Task: estimate the DFT (PBE) result for Ba2HoBiO6 [Fm-3m] (remark: 4f moments left out).
Answer: net spin moment 0.00 Bohr magnetons per atom

Q: What does r2SCAN+rVV10 give for SrSe·2H2O [P4mm]?
A: The V/N is 12.1 Å3/atom.

Task: estimate the DFT (r2SCAN) result for CaCo2O6 [P-31m].
Answer: net spin moment 0.44 Bohr magnetons per atom

Task: estimate the DFT (r2SCAN) result for Sr3AsCl3 [Pm-3m] (temperature: 300, doping: 20).
Answer: calculated band gap (+) or band overlap (−) with spin–orbit coupling 2.24 eV

Task: estimate the DFT (r2SCAN) result for Sr2OsO5 [C2/c].
Answer: ρ 5.72 g/cc, ΔE vs. competing phases 53 meV/atom and crystal binding energy relative to isolated atoms 5.46 eV/atom

Task: estimate the DFT (r2SCAN) result for CaBe2Al2P4 [P-3m1].
Answer: V/N 18.1 Å3/atom

Task: estimate the r2SCAN+rVV10 result for Cs2YInCl6 [Fm-3m].
Answer: net spin moment 0.00 Bohr magnetons per atom

Task: estimate the DFT (r2SCAN) result for KPd2As2 [I4/mmm].
Answer: bulk modulus K 29 GPa

Q: What does r2SCAN+U give for NiMn2F6 [P2/m]?
A: The ρ is 4.24 g/cc and the ΔE vs. competing phases is 59 meV/atom.

Task: estimate the r2SCAN+rVV10 result for YNi2Br6 [P-31m].
Answer: V/N 26.2 Å3/atom

Task: estimate the DFT (r2SCAN) result for ScWF6 [Fm-3m].
Answer: shear modulus 31 GPa and Young's modulus E 83 GPa

Q: What does r2SCAN+D4 give for demicheleite-(Cl) (BiSCl)?
A: The ρ is 5.87 g/cc and the ΔE vs. competing phases is -36 meV/atom.
Experimentally, BiSCl (Pnma) has a density of 6.04 g/cm³ (298 K, X-ray).

Q: What does HSEsol give for Li4GeSe4 [I222]?
A: The calculated bandgap energy is 3.03 eV.

Task: estimate the DFT (r2SCAN) result for Sc3Co4Al [R-3m].
Answer: V/N 14.2 Å3/atom

Q: What does DFT (PBE) give for TmIr4B4 [P4_2/nmc] (remark: 4f moments left out)?
A: The net spin moment is 0.00 Bohr magnetons per atom.

Q: What does r2SCANh give for Ti2ON2 [Ibca]?
A: The calculated smallest direct gap is 1.74 eV and the ρ is 4.48 g/cc.

Q: What does DFT (PBE) give for BaCuSb [P63/mmc]?
A: The net spin moment is 0.00 Bohr magnetons per atom.

Task: estimate the r2SCAN+U result for SrLa3Co2O8 [Cm].
Answer: V/N 13.3 Å3/atom

Q: What does r2SCAN+U give for Rb2NaCrF6 [Fm-3m]?
A: The V/N is 14.8 Å3/atom.
Experimentally, it has a volume of 14.91 Å³/atom (diffraction).

Q: What does r2SCAN+D4 give for AsO2Cl3 [Cc]?
A: The V/N is 24.3 Å3/atom.

Task: estimate the DFT (r2SCAN) result for YFe2Co [R-3m].
Answer: ρ 6.96 g/cc, ΔE vs. competing phases 56 meV/atom, crystal binding energy relative to isolated atoms 4.61 eV/atom and electronic DOS g(E_F) 0.46 per eV per atom

Task: estimate the hybrid DFT (HSE06) result for KAlSi2S6 [P1].
Answer: calculated bandgap energy 4.32 eV

Task: estimate the DFT (r2SCAN) result for CeZr2GeO8 [I-42m].
Answer: ΔE_f -3.23 eV/atom

Task: estimate the DFT (r2SCAN) result for BaPdAs [P-6m2].
Answer: ρ 6.73 g/cc, crystal binding energy relative to isolated atoms 4.07 eV/atom and electronic DOS g(E_F) 0.48 per eV per atom